Calculated properties

According to CAM-B3LYP, Ga6As5Sb (Pm) has a computed minimum direct band gap of 3.181 eV and a median of the optical transition energies of 7.069 eV.
According to sX-LDA, La2CdZnP2O2 (P-4m2) has a computed minimum direct band gap of 1.534 eV.
In experiments on unstrained Hf3N4 (I-43d), the band gap is 1.8 eV (at an unstated temperature, by x-ray absorption and emission). At the HISS level, Th3P4-type Hf3N4 (-1.2% [111] uniaxial strain) shows a computed minimum direct band gap of 2.435 eV, a harmonic average of the effective mass of holes over crystal directions of 0.485 m_e, a strain-induced change in total energy of 1.557 meV per atom and a uniaxial stress (tension positive) of -3.946 GPa.
Experimentally, unstrained In2Ge2O7 (C2/m) has a band gap of 4.43 eV. According to HSE06, cubic In2Ge2O7 (+2.4% [110] uniaxial strain) has a computed minimum direct band gap of 3.089 eV, a strain-induced change in total energy of 3.695 meV per atom and a uniaxial stress (tension positive) of 4.776 GPa.
According to rev-vdW-DF2, PdS2O5 (C2/c) (biaxially strained by -1.2% in the (010) plane) has a computed minimum direct band gap of 0.556 eV.
According to HSE12s, C2MgN2Se2 (P21/c) has a computed minimum direct band gap of 4.459 eV.
According to r²SCAN+D3(BJ), Hf4ZrTiS2Se10 (P1) (biaxially strained by +2% in the (001) plane) has a computed minimum direct band gap of 0.615 eV.
According to HSE06@PBE, B6Sb (R-3m) (using the B6As cell parameters) has a computed minimum direct band gap of 3.630 eV.
According to WC, CsBiSSe (R3m) (biaxially strained by +1.6% in the (0001) plane) has a computed minimum direct band gap of 1.414 eV.
At the HSE06 level, CsKPdSi2 (P-6m2) shows a computed minimum direct band gap of 1.009 eV.
At the HLE17 level, CdZn3S2Se2 (Cmm2) shows a computed minimum direct band gap of 2.338 eV.
At the PBE0-1/3 level, Zr4Pt4SnGeSi2 (Pm) (-1.2% [001] uniaxial strain) shows a computed minimum direct band gap of 2.518 eV.
According to PBEsol, Na5PO4Te (P4/nmm) (on the lattice of Ag5PO4Te) has a computed minimum direct band gap of 3.429 eV.
According to PBEsol0, CuNbN2 (R-3m) has a computed minimum direct band gap of 2.182 eV.
At the HSE06 level, Na2ScAsSe2S2 (P2/m) (using the Na2ScSbSe2S2 cell parameters) shows a computed minimum direct band gap of 2.076 eV and a harmonic average of the effective mass of holes over crystal directions of 0.390 m_e.
According to LC-ωPBE, Ag4Zn2TiGeS8 (C2) has a computed minimum direct band gap of 7.497 eV.
According to rSCAN, KMg2F5 (Immm) (using the KCd2F5 cell parameters) has a computed minimum direct band gap of 6.106 eV.
According to r2SCAN, SrCaSe4 (P4/nbm) has a computed minimum direct band gap of 1.796 eV.
At the rev-vdW-DF2 level, C8H8BrNO2 (P21) shows a computed minimum direct band gap of 2.543 eV.
According to MGGAC, Ba2TiSnS6 (P4mm) (biaxially strained by -0.8% in the (001) plane) has a computed minimum direct band gap of 0.624 eV.
At the LDA level, C12H4Br4O2 (P21/c) (under an applied pressure of 4 GPa) shows a computed minimum direct band gap of 0.869 eV.
According to HSE06, In2Al5As4P3 (R3m) (under an applied pressure of 2 GPa) has a computed minimum direct band gap of 1.994 eV.
According to HSE06+D3, C6H5BrN2 (P-1) (under an applied pressure of 4 GPa) has a computed minimum direct band gap of 2.883 eV.
At the r²SCAN+D3(BJ) level, C4H6O2 (Fdd2) shows a computed minimum direct band gap of 5.384 eV.
Experiment gives BN (hexagonal (layered), P63/mmc) a smallest direct gap of 6.42 eV (film, 300 K, photocurrent excitation spectroscopy). According to PBE0, zinc-blende BN (biaxially strained by +1% in the (111) plane) has a computed minimum direct band gap of 11.06 eV.
According to LDA, C6H4BClF3PO2 (C2/c) has a computed minimum direct band gap of 3.195 eV.
According to DD-r²SCANH, Pb3Nb2O8 (R-3m) has a computed minimum direct band gap of 4.936 eV.
At the MS2 level, Mg2RuH6 (Fm-3m) (under an applied pressure of 3 GPa) shows a computed minimum direct band gap of 3.696 eV.
At the optB88-vdW level, C6H8Cl2N2Pd (P2/c) (biaxially strained by +2% in the (010) plane) shows a computed minimum direct band gap of 1.412 eV.
In the lab, PbS0.5Se0.5 (alloy, Fm-3m) shows a band gap of 0.33 eV (300 K). According to r2SCAN, Pb2SSe (R-3m) has a computed minimum direct band gap of 0.688 eV.
At the r²SCAN+rVV10 level, C7H9NO2S (P1) shows a computed minimum direct band gap of 4.377 eV.
Experimentally, unstrained AgAlTe2 (I-42d) has a band gap of 2.27 eV (300 K, room-temperature measurement quoted from Tell et al.). At the HSEsol level, AgAlTe2 (I-42d) ((100) biaxial strain, ε∥ = +3%, ε⊥ = 0) shows a computed minimum direct band gap of 1.756 eV.